Calculated properties

tetragonal ZnPd2Zr3 (P4mm) by HSE06 -> density of states within about 0.4 eV of the Fermi level 0.629 states/eV per atom
tetragonal ZnPd6Mo (P4/mmm), neutral zinc-on-molybdenum antisite (Zn_Mo), 32 atoms per supercell, pure elements as reference by LDA (remark: doubtful: it includes the strain energy of another functional's geometry) -> formation energy -0.94 eV
tetragonal PdRhFe (100) surface (P4/nmm), 6.7 Å thick film by r2SCAN -> computed band gap 0.00 eV
VZr2Te6, neutral tellurium vacancy (Vac_Te) (next to 3 Zr) in a sheet, supercell of 27 atoms by TM -> density of states within about 0.4 eV of the Fermi level 0.467 states/eV per atom, spin polarisation near the Fermi level 30.56 %, largest spin moment on one atom 1.676 μB
CuY2As2, thin (11-20)-oriented layer, slab thickness of about 8 Å, indexed in the ordered cell, Cu atoms nearest the surface replaced with Li by r2SCAN -> work function 2.92 eV
orthorhombic RhTi3 (Cmcm), tantalum atom occupying a titanium lattice site (Ta_Ti) (site 1 of 2), 1 of 24 replaced by r2SCAN -> density of states within about 0.4 eV of the Fermi level 0.917 states/eV per atom
RbNa2Au3Bi2 (R-3m), neutral Rb vacancy, 32-atom cell, from the pure elements by MACE-MPA-0 (machine-learned potential) -> formation energy 1.41 eV
tetragonal Al2AuRh2MnTi2 (P-4m2) by PET-OMat-S (machine-learned potential) -> volume 14.4 Å³ per atom
scheelite-type ScVO4 (I41/a), (001) surface, 10.6 Å film by r2SCAN -> computed smallest direct gap 2.788 eV [experiment: bulk ScVO4 (I41/amd): optical gap = 3.49 eV (77 K, lowest band of the luminescence excitation spectrum)]
Sc4CSb2 (I4/mmm), neutral Sc vacancy (10-fold site), 35-atom cell, from the pure elements by MACE-MPA-0 (machine-learned potential) -> formation energy 1.59 eV
PtNi8 (I4/mmm), (100) surface, 11.2 Å film by MEAM (force field) -> surface energy 1.88 J/m²
monoclinic AsSe2 (C2/m) by GW (G0W0@r2SCAN) -> computed widest gap near the Fermi level 0.920 eV, computed gap between filled and empty levels 0.920 eV
orthorhombic MgBaH4 (110) surface (Cmcm), 3.9 Å thick film by PBEsol+D3(BJ) -> electron affinity 1.76 eV
trigonal AlAsSiS (P3m1), 2D slab, layer count 2 by MS-PBEl (remark: doubtful) -> electron affinity 4.56 eV
orthorhombic Ni5FeMnCr (Immm) by MEAM (force field) -> shear modulus (Hill average) 67.92 GPa, Young's modulus (Hill average) 180.9 GPa, highest zone-centre vibration of the computed cell 300.4 cm⁻¹, energy of mixing from CrFe2Ni5 and CrMn2Ni5 in the I4/mmm structure 20.87 meV/atom, Poisson's ratio (Hill average) 0.332, longitudinal speed of sound in a polycrystal 5.694 km/s
NbNi2 (Cmcm), (110) surface, 7.7 Å film by HSEsol -> density of states within about 0.2 eV of the Fermi level 0.270 states/eV per atom
trigonal SnAl2Sr3O9 (P-3m1) by vdW-DF -> density of states within about 0.4 eV of the Fermi level 0.595 states/eV per atom
Ga6NP3As2 (P1), neutral N-on-P antisite (site 2 of 3), 24-atom cell, from the pure elements by PBEsol -> formation energy 1.25 eV
TiLiSi2O6 pyroxene (110) surface, 12.6 Å thick film by HSE06 -> net magnetic moment 0.10 μB per atom
monoclinic GaAl3Ca4As4O4 (Cm) by r2SCAN+D3(BJ) -> mean electron effective mass 0.32 electron masses
tetragonal Rh4FeZrMg2 (P4/mmm), cadmium atom occupying a magnesium lattice site (Cd_Mg) (site 2 of 2), 1 of 8 replaced by r2SCAN+rVV10 (remark: doubtful: it includes the strain energy of another functional's geometry) -> substitution energy 0.53 eV
tetragonal Cu4Au5Ge (110) surface (P4/mmm), 8.8 Å thick film by BEEF-vdW -> work function 5.07 eV
monoclinic ordered Ta0.5Nb0.5Ge2 (C2/m) by PBEsol -> formation energy -0.33 eV per atom
hexagonal Zn4Mg6Sr (P-6m2), calcium atom occupying a magnesium lattice site (Ca_Mg) (12-fold site), 1 of 18 replaced by optPBE-vdW (remark: doubtful: it includes the strain energy of another functional's geometry) -> substitution energy 0.07 eV
hexagonal ScLuLa2O6 (P-6m2), titanium atom occupying a lutetium lattice site (Ti_Lu), 1 of 4 replaced by r2SCAN+D3(BJ)-ATM -> net spin moment of the cell 1 μB, largest spin moment on one atom 0.104 μB
trigonal ZrHfCN (P3m1) by HSE06 -> density of states within about 0.4 eV of the Fermi level 0.200 states/eV per atom
cubic Cd3BeTe4 (P-43m), zinc atom occupying a cadmium lattice site (Zn_Cd), 1 of 12 replaced by r2SCAN (remark: doubtful) -> substitution energy 0.02 eV
Ir2CuO6 (P42/mnm) by PBEsol -> density of states within about 0.4 eV of the Fermi level 0.670 states/eV per atom, shear modulus (Hill average) 68.40 GPa, Young's modulus (Hill average) 187.5 GPa, elastic constant C11 259.1 GPa, elastic constant C12 233.8 GPa, elastic constant C13 189.8 GPa
rhombohedral aluminum carbide, fluorine atom occupying a carbon lattice site (F_C) (6-fold site), 1 of 21 replaced by HSE06 -> computed widest gap near the Fermi level 2.003 eV, computed gap between filled and empty levels 0.000 eV [experiment: undoped Al4C3 (R-3m): band gap = 3.0 eV (approximate value)]
Mg4RhAu2Ag (R-3m), (11-20) surface, 11.3 Å film by optPBE-vdW (remark: doubtful: it includes the strain energy of another functional's geometry) -> surface energy 1.03 J/m²
Ti2Nb2In (C2/m), (110) surface, 12.7 Å film by HSE12s (remark: doubtful: it includes the strain energy of another functional's geometry) -> surface energy 2.12 J/m²
tetragonal In12AgMg3 (P4/mmm) by HSE06 -> formation energy -0.04 eV per atom